First-principles data

At the r2SCAN+U level, KV3O7 in C2/m shows a shear elastic modulus of 41 GPa and an elastic modulus (E) of 103 GPa.
According to r2SCAN, the (001) surface of Eu2Si in Pnma (remark: on (001), next to Eu) has a kinetic barrier to dissociation of surface-bound NH₃ with the r2SCAN meta-GGA of 0.56 eV and an E_TS for NH₃ dissociation in r2SCAN of -0.133 eV.
According to r2SCAN, Y₄Ni₃Ge in Pmm2 has a theoretical density of 5.99 g/cc, an energy relative to the most stable decomposition products of 39 meV atom⁻¹, a cohesion energy of 4.82 eV atom⁻¹ and an electronic DOS g(E_F) of 0.72 per eV per atom.
According to r2SCAN, YPdAg₂ in I4/mmm has a shear elastic modulus of 28 GPa and an elastic modulus (E) of 78 GPa.
At the r2SCAN level, the (010) surface plane of Y₂Ir₃Si₅ in Ibam shows a γ_surf of 1.50 J/m2.
At the r2SCAN level, the (101) surface plane of LuPt₂Si in Pnma shows a γ_surf of 1.57 J/m2.
At the r2SCAN level, the (116) surface plane of chalcopyrite ZnSiSb₂ shows a γ_surf of 0.63 J/m2.
According to HSE06, AlS in R3̄m has a calculated band gap of 2.12 eV.
According to r2SCAN, Sc₂SbS in Pnma has a calculated band gap of 0.00 eV.
According to r2SCAN+rVV10, the (110) surface plane of InAlN₂ in Pna2₁ has a γ_surf of 2.10 J/m2.
At the r2SCANh level, NaAg₂₃(PO₄)₈ in I4̄ shows a calculated electronic band gap E_g with SOC included of 1.52 eV, a theoretical density of 6.24 g/cc and an energy relative to the most stable decomposition products of 6 meV atom⁻¹.
At the HSE06 level, LiMnVO4 in Cmcm shows a calculated band gap of 3.76 eV.
According to r2SCAN, Tb3Ni6Al2 in Im-3m has a theoretical density of 8.38 g/cc, an energy relative to the most stable decomposition products of -15 meV atom⁻¹ and an electronic DOS g(E_F) of 0.59 per eV per atom.
At the derived from a search for surface states (r2SCAN) level, SrCd₂P₂ in P3̄m1 (remark: may differ on a face or cut of like energy) shows a surface-to-bulk band gap ratio (semilocal DFT) of 100 %.
According to r2SCAN, AgCd₂AlTe₄ in I4̄2m (temperature: 300, carriers: electrons, doping: 19) has an AMSET-calculated n-type mobility at room temperature along the axis with the second-highest mobility of 487 cm²/Vs, a ratio of POP to total scattering rate for electrons in the pristine crystal at room temperature of 97 %, a polar optical phonon scattering rate of electrons in the pure crystal at room temperature of 27.8 per ps, an AMSET carrier mobility at an n-type doping level of 10¹⁹ cm⁻³ and T = 300 K of 470 cm²/Vs, an electrical conductivity at an electron concentration of 10¹⁹ cm⁻³ and 300 K (AMSET) of 753 S/cm and a maximum n-type power factor along the best axis at room temperature (AMSET) of 6.6 μW/(cm K²).
At the r2SCAN level, the (110) surface plane of MoNi₄ in I4/m (spin-restricted) shows a vacuum work function of 4.54 eV.
According to r2SCAN, ZrFeIr in Imma has an elongation of the crystal's equilibrium form of 1.02, a particle flatness (Wulff model) of 1.03, a dominant facet family's share of the equilibrium crystal shape (ECS) area of 28.7 %, a weighted surface energy of the Wulff shape of 2.41 J/m2, a formation energy of a 5-nanometer particle of -0.332 eV atom⁻¹ and a sphericity Ψ of the equilibrium particle shape of 0.97.
At the r2SCAN level, LiMgAlSe₃ in P2₁ shows an ε_elec from r2SCAN of 4.41.
According to HSE06, Cu₂TcCl₆ in R3̄ has a calculated band gap of 1.87 eV.
According to r2SCAN+rVV10, the (112) surface plane of LiSiBO₄ in I4̄ has a γ_surf of 1.44 J/m2.
At the PBEsol level, the (110) surface plane of Pd₂B in Pnnm shows a γ_surf of 1.60 J/m2.
According to r2SCAN, Ta₇Al in Im3̄m has a cell volume per atom of 17.7 Å³/atom.
According to r2SCANh, Y₁₇Bi₆InO₃₆ in P1 has a cell volume per atom of 15.4 Å³/atom.
According to r2SCAN, the (211) surface plane of Sc₂N in Fd3̄m has a γ_surf of 1.82 J/m2.
According to r2SCAN, the (332) surface plane of Ta₄GaSi in P4/mcc has a γ_surf of 2.70 J/m2.
At the r2SCAN level, MnCoAs in Pnma shows a theoretical density of 7.87 g/cc, an energy relative to the most stable decomposition products of 37 meV atom⁻¹, a cohesion energy of 3.89 eV atom⁻¹ and an electronic DOS g(E_F) of 0.26 per eV per atom.
At the the RPA on parting layers (on PBEsol's orbitals, with r2SCAN+D4's spacing and relaxation) level, ZrSeS in P3m1 shows a RPA interlayer binding energy of 17.0 meV/Å².
At the r2SCAN level, MnGe2 in I4/mcm shows a shear elastic modulus of 65 GPa and an elastic modulus (E) of 157 GPa.
Experimentally, BaGa2GeS6 (R3) has a band gap of 3.37 eV. Experimentally, BaGa2GeS6 (trigonal, R3) has a band gap of 3.23 eV and a density of 3.89 g/cm³ (calculated from lattice parameters, X-ray). According to HSE06+D3, BaGa2GeS6 in P1 has a calculated smallest direct gap of 3.80 eV, a calculated electronic band gap E_g with SOC included of 3.67 eV, a theoretical density of 4.04 g/cc and an energy relative to the most stable decomposition products of -22 meV atom⁻¹.
At the r2SCAN+rVV10 level, BiSbO4 in P21/c shows a theoretical density of 7.77 g/cc, an energy relative to the most stable decomposition products of 37 meV atom⁻¹ and a cohesion energy of 4.35 eV atom⁻¹.
At the r2SCAN level, Nd2Ti2O5Se2 in I4/mmm shows a cell volume per atom of 16.6 Å³/atom.
At the r2SCAN+rVV10 level, the (101) surface plane of YAu in Cmcm shows a γ_surf of 1.29 J/m2.